Calculations on ZrCu2P2 (P-3m1) with phonons alone in PBEsol, at 300 K yield an electron λ$_{mfp}$(300 K) of 19.8 nm. With DFT (r2SCAN), we obtain for ScPd5H2 (Cmmm) a r2SCAN electron-phonon resistivity at 300 K in the lowest-resistivity direction of 19.30 micro-ohm cm, a resistivity ratio of the least conductive to the most conductive direction at the r2SCAN level of 1.96, an electrical resistivity due to phonon scattering at 77 K, calculated with Ziman's formula and the r2SCAN functional of 2.32 micro-ohm cm, a temperature coefficient of the phonon-limited resistivity at 300 K of 0.434 % per K, an electron transport lifetime τ$_{tr}$ at 300 K (Drude model, r2SCAN) of 12.3 fs and a Drude plasma frequency calculated with r2SCAN of 4.01 eV. Calculations on cubic rubidium rhodium indium hydride (Rb$_{2}$RhInH$_{6}$) (Fm$\bar{3}$m, #225) with a calculation of effective masses (r2SCAN on HSE06's structure, without spin-orbit coupling) yield an average hole effective mass of 0.18 m₀, a conduction-band density of states effective mass of 5.33 m₀, a minimum directional electron effective mass of 0.36 m₀, a m*$_{e}$ along the heaviest axis of 0.36 m₀, an interband spacing to the next-higher band at the electron band edge of 0.80 eV and a hole DOS mass of 0.53 m₀. Calculations on MgCu2-type BaPd$_{2}$ with r2SCAN, for the best-conducting or the mean polarisation yield a photon energy for an interband contribution of 1 to the imaginary permittivity (light polarized along the best-conducting direction or polarization-averaged) of 0.31 eV and an energy of the lowest-lying plasmon mode for the most conducting or the mean polarization of 8.06 eV. With G0W0@r2SCAN, we obtain for BeB2S4 (Pc) a smallest direct quasiparticle gap from G0W0 on top of r2SCAN of 4.45 eV and a difference between the direct and fundamental band gaps (G0W0 from r2SCAN) of 0.20 eV. Calculations on tetragonal lanthanum tetrahydride (I4/mmm, #139) with r2SCAN+rVV10 yield a D$_{calc}$ of 5.16 g/cm3, a ΔE vs. competing phases of 255 meV atom⁻¹, an atomisation energy per atom of 3.02 eV per atom and a DOS at the Fermi level of 0.25 per eV per atom. Calculations on rhombohedral thallium bismuth disulfide (R3m, #160) with r2SCAN+rVV10 yield an atomic volume of 27 A^3/atom. In experiments on TlBiS2 (R-3m), the volume is 26.59 Å³/atom (295 K, diffraction). Calculations on tetragonal K$_{2}$CdSiTe$_{4}$ (I$\bar{4}$2m, #121) with r2SCAN+rVV10 yield an atomic volume of 32 A^3/atom. With DFT (r2SCAN), we obtain for trigonal B$_{5}$C$_{2}$N$_{5}$ (P3m1, #156) a total magnetic moment per atom of 0.0 μB per atom. Calculations on cubic PdGeS (P2$_{1}$3, #198) with r2SCAN, of the electrons alone, at long wavelengths yield an optical anisotropy Δn of 0.000 and a n of 5.007. Calculations on rhombohedral Th$_{2}$AsS (R$\bar{3}$m, #166) with DFT (r2SCAN) yield a formation energy per atom of -1.8 eV per atom. With DFT (r2SCAN), we obtain for orthorhombic Pd$_{3}$Pt$_{5}$ intermetallic (Cmcm, #63) (NM calculation) a formation energy per atom of 0.0 eV per atom. With r2SCAN+rVV10, we obtain for hexagonal lanthanum gold antimonide (LaAuSb) (P6$_{3}$/mmc, #194) a computed band gap of 0.0 eV. With hybrid DFT (HSE06), we obtain for CaMgF4 (Cmc21) a computed E$_{g}$ (direct) of 9.10 eV. With DFT (r2SCAN), we obtain for BaGeTeO6 (P312) a clamped-ion dielectric permittivity ε(∞) of 3.24, a minimum optical phonon frequency at q = 0 of 93 1/cm, a highest Γ-point phonon frequency including LO–TO splitting of 734 1/cm and an average frequency of the IR-active modes of 141 1/cm. Calculations on monoclinic Li$_{5}$SbO$_{5}$ (C2/m, #12) with hybrid DFT (HSE06) yield a computed band gap of 5.1 eV.